Computed values

compound, space group, case, method, remark, volume [Å³ per atom], expt.
cubic perovskite cesium calcium bromide, Pm3̄m, -, PET-MAD-S 1.6 (machine-learned potential), -, 37.2, -
diyttrium carbide, R3̄m, +1.5% biaxial strain parallel to (0001), r2SCAN, -, 23.7, unstrained Y2C (R-3m): volume = 22.71 Å³/atom (diffraction)
hexagonal diamond silicon, -, -, PET-OMAD-S (machine-learned potential), -, 20.0, Si (Fd-3m): volume = 20.02 Å³/atom (diffraction)
NbW₃, Pm3̄m, -, PBE, -, 16.9, -
zinc blende beryllium telluride, -, under 6 GPa, PBEsol, -, 20.3, -
Ni2In-type magnesium stannide, P6₃/mmc, -, PBEsol, -, 22.4, Mg2Sn (Fm-3m): volume = 25.73 Å³/atom (diffraction)
wurtzite cadmium selenide, P6₃mc, -, PBEsol, -, 28.2, volume = 28.05 Å³/atom (diffraction)
TaZr2NbN4, P-6m2, -, r2SCAN, -, 11.3, -
zinc blende boron phosphide, F4̄3m, +1.5% biaxial strain parallel to (001), WC, -, 12.1, unstrained BP (F-43m): volume = 11.77 Å³/atom (diffraction)
Ca2PI, R-3m, at 8 GPa, PBEsol, -, 24.4, Ca2PI (R-3m) at ambient pressure: volume = 29.75 Å³/atom (diffraction)
wurtzite zinc sulfide, P6₃mc, uniaxial [0001] strain of -1%, Stillinger-Weber (force field), -, 19.7, unstrained ZnS (P63mc): volume = 19.81 Å³/atom (diffraction)
AlB2-type magnesium diboride, P6/mmm, uniaxial [0001] strain of +1.6%, CHGNet 0.3.0 (machine-learned potential), -, 9.7, unstrained MgB2 (P6/mmm): volume = 9.68 Å³/atom (diffraction)
Cr, Im-3m, at 4 GPa, MEAM (force field), -, 11.7, Cr (Im-3m) at ambient pressure: volume = 11.99 Å³/atom (diffraction)
zinc-blende AlAs, F-43m, -0.5% uniaxial strain along [001], PBE+D3, doubtful, 23.0, unstrained AlAs (F-43m): volume = 22.67 Å³/atom (diffraction)
TiSiC₂, P3m1, uniaxial [112̄0] strain of +1.5%, PET-MAD-S 1.6 (machine-learned potential), -, 11.8, -
3R-CaSi2, R-3m, at 4 GPa, optB88-vdW, -, 21.4, CaSi2 (P-3m1) at ambient pressure: volume = 22.25 Å³/atom (diffraction)